Simulation summary

antifluorite Li2Te by PET-OMAD-S (machine-learned potential) -> longitudinal acoustic velocity (polycrystalline average) 3.700 km s⁻¹, polycrystalline shear wave velocity 2.093 km s⁻¹, θ_D^el 246.1 K
face-centered cubic Zr by DFT (PBEsol) -> longitudinal acoustic velocity (polycrystalline average) 4.541 km s⁻¹, polycrystalline shear wave velocity 2.214 km s⁻¹, θ_D^el 263.4 K [measured: Zr (P63/mmc): transverse speed of sound = 2.22 km/s; Zr (hexagonal, P63/mmc): longitudinal speed of sound = 4650 m/s (298 K); Zr (phase not stated): Debye temperature = 280 K (100 to 300 K, calorimetric, chosen to fit specific heat at 100-300 K)]
AlGaInAs3 (Imm2) by DFT (PBEsol) -> longitudinal acoustic velocity (polycrystalline average) 4.769 km s⁻¹, polycrystalline shear wave velocity 2.670 km s⁻¹, θ_D^el 304.6 K
B1 CdO by DFT (PBEsol) -> longitudinal acoustic velocity (polycrystalline average) 5.085 km s⁻¹, polycrystalline shear wave velocity 2.448 km s⁻¹, θ_D^el 348.2 K [measured: Debye temperature = 255 K (NaCl structure, diffraction, divalent-ion scattering factors, X-ray Debye-Waller factors)]
α-Sn (Fd-3m), ε_[110] = -0.8%, uniaxial by DFT (PBEsol) -> longitudinal acoustic velocity (polycrystalline average) 3.563 km s⁻¹, polycrystalline shear wave velocity 1.962 km s⁻¹, θ_D^el 199.6 K [measured: unstrained Sn (I41/amd): longitudinal speed of sound = 3320 m/s (298 K, rolled), transverse speed of sound = 1.67 km/s (293 K, isotropic solid); unstrained Sn (gray, Fd-3m): Debye temperature = 210 K (calorimetric, low-temperature limit)]
ordered GaSb0.25P0.75 (P-43m) by PET-OMAD-S (machine-learned potential) -> longitudinal acoustic velocity (polycrystalline average) 5.155 km s⁻¹, polycrystalline shear wave velocity 2.956 km s⁻¹, θ_D^el 348.9 K
Al4Rh3Ir (Im-3m) by DFT (PBEsol) -> longitudinal acoustic velocity (polycrystalline average) 6.130 km s⁻¹, polycrystalline shear wave velocity 3.291 km s⁻¹, θ_D^el 463.0 K
CdTl2Ca3 (P-3m1) by DFT (PBEsol) -> longitudinal acoustic velocity (polycrystalline average) 3.201 km s⁻¹, polycrystalline shear wave velocity 1.832 km s⁻¹, θ_D^el 201.1 K
antiperovskite Ti3InC (Pm-3m) by PET-OMAD-S (machine-learned potential) -> longitudinal acoustic velocity (polycrystalline average) 6.447 km s⁻¹, polycrystalline shear wave velocity 3.610 km s⁻¹, θ_D^el 487.1 K
InP by PET-OMAD-S (machine-learned potential) -> longitudinal acoustic velocity (polycrystalline average) 4.709 km s⁻¹, polycrystalline shear wave velocity 2.577 km s⁻¹, θ_D^el 291.0 K [measured: longitudinal speed of sound = 5.16 km/s, transverse speed of sound = 3.1 km/s (zincblende, 300 K), Debye temperature = 321 K (zincblende, 300 K)]
RbF (Fm-3m), fixed CsF cell by PET-OMAD-S (machine-learned potential) -> longitudinal acoustic velocity (polycrystalline average) 2.783 km s⁻¹, polycrystalline shear wave velocity 1.651 km s⁻¹, θ_D^el 183.2 K [measured: unstrained RbF (rock salt, Fm-3m): longitudinal speed of sound = 3.42 km/s (polycrystal), transverse speed of sound = 1.828 km/s (295 K, Hill average of single-crystal constants, ultrasonic pulse), Debye temperature = 215.1 K (single crystal, 295 K, from elastic constants, Hill average of room-temperature elastic constants, ultrasonic pulse)]
TiN by PET-OMAD-S (machine-learned potential) -> longitudinal acoustic velocity (polycrystalline average) 9.546 km s⁻¹, polycrystalline shear wave velocity 5.481 km s⁻¹, θ_D^el 862.5 K [measured: longitudinal speed of sound = 9.4 km/s (Brillouin scattering), transverse speed of sound = 5.72 km/s (Brillouin scattering), Debye temperature = 636 K (B1, calorimetric, computed per mole of metal atoms only, low-temperature specific heat)]
Ca3AsCl3 (Pm-3m) by PET-MAD-S 1.6 (machine-learned potential) -> longitudinal acoustic velocity (polycrystalline average) 5.382 km s⁻¹, polycrystalline shear wave velocity 3.247 km s⁻¹, θ_D^el 355.7 K
AlSb, biaxially strained by +1% in the (001) plane by DFT (PBEsol) -> longitudinal acoustic velocity (polycrystalline average) 4.644 km s⁻¹, polycrystalline shear wave velocity 2.631 km s⁻¹, θ_D^el 282.1 K [measured: unstrained AlSb (F-43m): longitudinal speed of sound = 4.91 km/s, transverse speed of sound = 2.84 km/s, Debye temperature = 292 K]
ScLuP2O8 (I-4m2) by DFT (PBEsol) -> longitudinal acoustic velocity (polycrystalline average) 7.126 km s⁻¹, polycrystalline shear wave velocity 3.856 km s⁻¹, θ_D^el 576.6 K
OsTe2 (Pa-3) by PET-OMAD-S (machine-learned potential) -> longitudinal acoustic velocity (polycrystalline average) 4.641 km s⁻¹, polycrystalline shear wave velocity 2.700 km s⁻¹, θ_D^el 318.2 K
GaBNP (P3m1), biaxially strained by -3% in the (0001) plane by DFT (PBEsol) -> longitudinal acoustic velocity (polycrystalline average) 8.911 km s⁻¹, polycrystalline shear wave velocity 5.196 km s⁻¹, θ_D^el 769.2 K
InB3P4 (P-43m) by DFT (PBEsol) -> longitudinal acoustic velocity (polycrystalline average) 7.705 km s⁻¹, polycrystalline shear wave velocity 4.492 km s⁻¹, θ_D^el 606.9 K
B2 AgLu by PET-MAD-S 1.6 (machine-learned potential) -> longitudinal acoustic velocity (polycrystalline average) 3.289 km s⁻¹, polycrystalline shear wave velocity 1.686 km s⁻¹, θ_D^el 201.2 K
AlBP2 (R3m), biaxially strained by -0.5% in the (11-20) plane by DFT (PBEsol) -> longitudinal acoustic velocity (polycrystalline average) 8.879 km s⁻¹, polycrystalline shear wave velocity 5.241 km s⁻¹, θ_D^el 690.6 K
NaI (Fm-3m) by DFT (PBEsol) -> longitudinal acoustic velocity (polycrystalline average) 2.783 km s⁻¹, polycrystalline shear wave velocity 1.555 km s⁻¹, θ_D^el 160.9 K [measured: longitudinal speed of sound = 2.731 km/s (NaCl structure, polycrystal, derived from elastic constants and density, VRH average), transverse speed of sound = 1.518 km/s (NaCl structure, polycrystal, derived from elastic constants and density, VRH average), Debye temperature = 157 K (from elastic constants)]
CsCl-type YCu by PET-OMAD-S (machine-learned potential) -> longitudinal acoustic velocity (polycrystalline average) 4.312 km s⁻¹, polycrystalline shear wave velocity 2.311 km s⁻¹, θ_D^el 282.7 K [measured: YCu (Pnma): Debye temperature = 260 K (calorimetric, calorimetry 2-80 K)]
ordered Ta0.5Nb0.5Mo (Fm-3m) by MACE-MPA-0 (machine-learned potential) -> longitudinal acoustic velocity (polycrystalline average) 5.637 km s⁻¹, polycrystalline shear wave velocity 2.566 km s⁻¹, θ_D^el 335.4 K
ordered YSe0.5S0.5 (P4/mmm) by DFT (PBEsol) -> longitudinal acoustic velocity (polycrystalline average) 5.192 km s⁻¹, polycrystalline shear wave velocity 2.704 km s⁻¹, θ_D^el 323.1 K
InPt3 (Pm-3m), fixed Ag3In cell by PET-OMAD-S (machine-learned potential) -> longitudinal acoustic velocity (polycrystalline average) 3.081 km s⁻¹, polycrystalline shear wave velocity 1.359 km s⁻¹, θ_D^el 175.1 K [measured: unstrained InPt3 (Cu3Au type, Pm-3m): Debye temperature = 272 K (calorimetric, extrapolated to 0 K)]
ordered Na0.25Li1.75Se (P-43m) by DFT (PBEsol) -> longitudinal acoustic velocity (polycrystalline average) 4.692 km s⁻¹, polycrystalline shear wave velocity 2.782 km s⁻¹, θ_D^el 345.7 K
B1 LiCl by DFT (PBE) -> longitudinal acoustic velocity (polycrystalline average) 5.349 km s⁻¹, polycrystalline shear wave velocity 3.144 km s⁻¹, θ_D^el 403.0 K [measured: longitudinal speed of sound = 5.26 km/s (298 K), transverse speed of sound = 3.058 km/s (NaCl structure, polycrystal, derived from elastic constants and density, VRH average), Debye temperature = 422 K (calorimetric, low-temperature limit)]
B2 CsCl by DFT (PBEsol) -> longitudinal acoustic velocity (polycrystalline average) 2.832 km s⁻¹, polycrystalline shear wave velocity 1.623 km s⁻¹, θ_D^el 166.1 K [measured: longitudinal speed of sound = 2.82 km/s (CsCl type, 286 K, Hill average from single-crystal constants, ultrasonic pulse), transverse speed of sound = 1.576 km/s (CsCl type, 293 K, Hill average from single-crystal constants, ultrasonic pulse), Debye temperature = 176 K (CsCl type, 298 K)]
TiSiC2 (P-4m2), biaxially strained by -1% in the (110) plane by DFT (PBEsol) -> longitudinal acoustic velocity (polycrystalline average) 9.047 km s⁻¹, polycrystalline shear wave velocity 4.487 km s⁻¹, θ_D^el 664.4 K
B2 CsI by DFT-LDA -> longitudinal acoustic velocity (polycrystalline average) 2.453 km s⁻¹, polycrystalline shear wave velocity 1.412 km s⁻¹, θ_D^el 133.7 K [measured: longitudinal speed of sound = 2.225 km/s (CsCl type, 286 K, Hill average from single-crystal constants, ultrasonic pulse), transverse speed of sound = 1.276 km/s (CsCl type, 286 K, Hill average of single-crystal elastic constants, ultrasonic pulse), Debye temperature = 100 K]
gamma-AgMgSb, external pressure of 6 GPa by PET-OMAD-S (machine-learned potential) -> longitudinal acoustic velocity (polycrystalline average) 4.180 km s⁻¹, polycrystalline shear wave velocity 1.756 km s⁻¹, θ_D^el 214.8 K [measured: AgMgSb (I-4c2) at ambient pressure: transverse speed of sound = 1.715 km/s; AgMgSb (phase not stated) at ambient pressure: longitudinal speed of sound = 3708 m/s (polycrystal)]
MoCr (Pm-3m) by DFT (PBEsol) -> longitudinal acoustic velocity (polycrystalline average) 6.882 km s⁻¹, polycrystalline shear wave velocity 3.594 km s⁻¹, θ_D^el 505.4 K